DFT results

We ran HSE06+D3(BJ) on PbLa₂I₂ (P3̄m1, trigonal) and found that its calculated widest gap near the Fermi level is 0.468 eV and its calculated gap between filled and empty levels is 0.468 eV.

We ran HSE06 on a C-on-O substitution (4-fold site) in orthorhombic magnesium metasilicate perovskite (sublattice concentration 1/24) and found that its calculated widest gap near the Fermi level is 3.128 eV, its calculated gap between filled and empty levels is 3.128 eV, its net spin moment of the cell is 2 μB and its largest spin moment on one atom is 1.028 μB. When undoped MgSiO3 (enstatite, Pbca) is measured, the band gap is 8.8 eV (300 K, normal-incidence specular reflectance).

We ran DSH on ZnN₂H₄Te (P2₁, monoclinic) and found that its calculated widest gap near the Fermi level is 3.974 eV and its calculated gap between filled and empty levels is 3.974 eV.

When a Cd-on-Si substitution in hafnon (hafnium orthosilicate) (sublattice concentration 1/6) is calculated with DSH (remark: doubtful), the calculated widest gap near the Fermi level is 4.157 eV. Measurements on undoped HfSiO4 (amorphous) find a band gap of 6.0 eV.

We ran DD-PBE0 on a Sb-on-S substitution (next to 1 Li) in Tl₂ThLi₂S₄ (C2/m, monoclinic) (sublattice concentration 1/16) (remark: doubtful: the run may have ended in a false, metastable or unconverged electronic or spin state) and found that its calculated widest gap near the Fermi level is 1.249 eV, its calculated gap between filled and empty levels is 0.000 eV, its net spin moment of the cell is 0.500 μB and its largest spin moment on one atom is 0.198 μB.

When a neutral vacancy on the Sb sublattice (site 2 of 2) in Al₆P₃AsSb₂ (Pm, monoclinic) (24-site supercell) is calculated with ωB97X, the calculated widest gap near the Fermi level is 4.637 eV, the calculated gap between filled and empty levels is 4.637 eV, the net spin moment of the cell is 1 μB and the largest spin moment on one atom is 0.071 μB.

When a neutral vacancy on the Te sublattice in Rb₂TeBr₄I₂ (I4/m, tetragonal) (36-site supercell) is calculated with HISS, the calculated widest gap near the Fermi level is 2.058 eV and the calculated gap between filled and empty levels is 2.058 eV.

We ran LDA on a neutral vacancy on the Si sublattice (site 1 of 2) in ZnCaSi₂N₄ (I4̄, tetragonal) (40-site supercell) and found that its calculated widest gap near the Fermi level is 1.911 eV and its calculated gap between filled and empty levels is 1.911 eV.

When HBiSe₂O₆ (Cmc2₁, orthorhombic) is calculated with LC-ωPBE, the calculated widest gap near the Fermi level is 10.04 eV and the calculated gap between filled and empty levels is 10.04 eV.

When MoBr3 (Pmmn) is calculated with rVV10, the calculated widest gap near the Fermi level is 1.287 eV and the calculated gap between filled and empty levels is 1.287 eV.

When Fe substituting for Nb in LiNbO2 (P63/mmc) (1 in 8) is calculated with HSE06, the calculated widest gap near the Fermi level is 0.286 eV, the calculated gap between filled and empty levels is 0.000 eV, the net spin moment of the cell is 3 μB and the largest spin moment on one atom is 3.448 μB.

When a neutral vacancy on the Se sublattice in Mn₃Rb₂Se₄ (Ibam, orthorhombic) (36-site supercell) is calculated with PBEsol (remark: not the ground state; doubtful), the calculated widest gap near the Fermi level is 0.208 eV.

When Ba₂LiNaH₆ (P4/mmm, tetragonal) is calculated with PBEsol, the calculated widest gap near the Fermi level is 2.040 eV and the calculated gap between filled and empty levels is 2.040 eV.

When an As-on-Ge substitution (next to 4 Pt) in NiPt₃Ti₄Ge₄ (Amm2, orthorhombic) (sublattice concentration 1/8) is calculated with r2SCAN, the calculated widest gap near the Fermi level is 0.822 eV and the calculated gap between filled and empty levels is 0.000 eV.

We ran HSE06 on a Sn-on-Pb substitution in a sheet of PbI₂ (lead diiodide) (sublattice concentration 1/12) and found that its calculated widest gap near the Fermi level is 2.908 eV and its calculated gap between filled and empty levels is 2.908 eV.

We ran HSE06 on Nb₂Cu₃O₈ (P1̄, triclinic) (remark: not the ground state; doubtful) and found that its calculated widest gap near the Fermi level is 2.921 eV. Experiment gives Nb2Cu3O8 (P-1) a band gap of 2.5 eV (film, 145 nm, 295 K, UV-vis absorption edge).

When a neutral Ga-on-As antisite in GaAl2AsSb2 (Cm) (36-atom cell) is calculated with WC, the calculated widest gap near the Fermi level is 0.389 eV and the calculated gap between filled and empty levels is 0.000 eV.

When Sr₂SnO₄ (distrontium stannate) (Pbam, orthorhombic) is calculated with B3PW91, the calculated widest gap near the Fermi level is 4.423 eV and the calculated gap between filled and empty levels is 4.423 eV. In experiments on Sr2SnO4 (Cmce), the optical gap is 4.6 eV (roughly, at an unstated temperature, by optical absorption).

When neutral antisite K on the Ca sublattice in SnCaK₂O₄ (P2/m, monoclinic) (32-site supercell) is calculated with r²SCAN+D3(BJ), the calculated widest gap near the Fermi level is 2.685 eV and the calculated gap between filled and empty levels is 0.000 eV.

We ran HSE06 on RuMg₂H₄ (Cmcm, orthorhombic) and found that its calculated widest gap near the Fermi level is 1.633 eV and its calculated gap between filled and empty levels is 1.633 eV.

When I substituting for Br in Y3O4Br (Cmcm) (25% I) is calculated with vdW-DF-cx, the calculated widest gap near the Fermi level is 4.400 eV and the calculated gap between filled and empty levels is 4.400 eV.

When RuC₄O₄ (ruthenium tetracarbonyl) (Ibam, orthorhombic) is calculated with HSE06, the calculated widest gap near the Fermi level is 3.109 eV and the calculated gap between filled and empty levels is 3.109 eV.

When Mo₂SSe₂Te (P6̄m2, hexagonal) is calculated with HISS, the calculated widest gap near the Fermi level is 0.522 eV and the calculated gap between filled and empty levels is 0.522 eV.

We ran r²SCAN0 on Ni₃PtO₆ (R3, rhombohedral) and found that its calculated widest gap near the Fermi level is 2.039 eV, its calculated gap between filled and empty levels is 2.039 eV and its largest spin moment on one atom is 1.777 μB.

When an In-on-Pb substitution in Pb₂SrTe₃ (C2/m, monoclinic) (sublattice concentration 1/10) is calculated with mBEEF, the calculated widest gap near the Fermi level is 0.844 eV and the calculated gap between filled and empty levels is 0.000 eV.

We ran HSE06 on In5GaAs5Sb (Cm) and found that its calculated widest gap near the Fermi level is 0.390 eV and its calculated gap between filled and empty levels is 0.390 eV.

We ran HSE06 on a neutral vacancy on the Te sublattice (site 1 of 6) in Zn₇SeTe₆ (R3m, rhombohedral) (42-site supercell) and found that its calculated widest gap near the Fermi level is 1.651 eV and its calculated gap between filled and empty levels is 1.651 eV.

When a neutral Se vacancy in CdZn2SeTe2 (I-4m2) (30-atom cell) is calculated with HSE06, the calculated widest gap near the Fermi level is 2.043 eV and the calculated gap between filled and empty levels is 2.043 eV.

We ran r2SCAN on a Fe-on-As substitution in CdAs₂ (cadmium diarsenide) (I4₁22, tetragonal) (sublattice concentration 1/16) and found that its calculated widest gap near the Fermi level is 0.648 eV and its calculated gap between filled and empty levels is 0.648 eV. Measurements on undoped CdAs2 (I4122) find a band gap of 1.0 eV (298 K).

We ran HSE06 on Ba₄NaB₃N₆ (Im3̄m, cubic) and found that its calculated widest gap near the Fermi level is 3.208 eV and its calculated gap between filled and empty levels is 3.208 eV.

We ran optPBE-vdW on a neutral vacancy on the S sublattice (site 6 of 6) in Zn₃Cd₄S₆Se (R3m, rhombohedral) (42-site supercell) and found that its calculated widest gap near the Fermi level is 0.880 eV and its calculated gap between filled and empty levels is 0.880 eV.

When a neutral Hg vacancy in Cu2HgO4 (I41/amd) (28-atom cell) is calculated with r²SCAN+D4, the calculated widest gap near the Fermi level is 0.263 eV and the calculated gap between filled and empty levels is 0.000 eV.